With hybrid DFT (HSE06), we obtain for TaWTi (Amm2) a theoretical E_gap of 0.0 eV.
Calculations on NaLiH6PtO6 (P3) with optB86b-vdW yield a theoretical E_gap of 2.7 eV.
Calculations on MgZrNi2 (Fm-3m, cubic) with r²SCAN+rVV10 yield a theoretical E_gap of 0.0 eV.
With DSH, we obtain for Na2SrGeI6 (R3, rhombohedral) (on the lattice of Na2SrSnI6) a theoretical E_gap of 4.6 eV.
With hybrid DFT (HSE06), we obtain for MgPt2Ni (C2/m, monoclinic) a theoretical E_gap of 0.0 eV.
Calculations on cubic perovskite SrFeO3 (Pm-3m, cubic) with DFT-LDA yield a theoretical E_gap of 0.0 eV. As measured, SrFeO3 (Pm-3m) has a band gap of 0.0 eV (film, ellipsometry).
With DFT (r2SCAN), we obtain for Cu2Hg2Sc2TeS5 (P1) a theoretical E_gap of 0.8 eV.
With DFT-LDA, we obtain for Mg6AlSn (P4/mmm) a theoretical E_gap of 0.0 eV.
Calculations on AuNiO2 (R-3m, rhombohedral) with HISS (remark: doubtful: the cell isn't fully relaxed) yield a theoretical E_gap of 0.0 eV.
Calculations on TiRhAg2Al8 (P422, tetragonal) (on the lattice of TiRhCu2Al8) with MS0 yield a theoretical E_gap of 0.0 eV.
With AM05, we obtain for Sc3TiN4 (Cmmm, orthorhombic) a theoretical E_gap of 0.0 eV.
Calculations on ordered ZrTaSe0.75S0.25 (I4mm, tetragonal) with r²SCAN+D3(BJ) yield a theoretical E_gap of 0.0 eV.
Calculations on Li2TlNO4 (I-42m, tetragonal) with DFT (PBEsol) yield a theoretical E_gap of 3.0 eV.
Calculations on ordered Mg0.5Zn0.5Se (P-4m2, tetragonal) with hybrid DFT (HSE06) yield a theoretical E_gap of 2.9 eV.
Calculations on KLi6AsO6 (R-3m) with HSE03 yield a theoretical E_gap of 4.5 eV.
Calculations on Ga5Al2SbAs6 (R3m) (+3% uniaxial strain along [11-20]) with hybrid DFT (HSE06) yield a theoretical E_gap of 0.4 eV.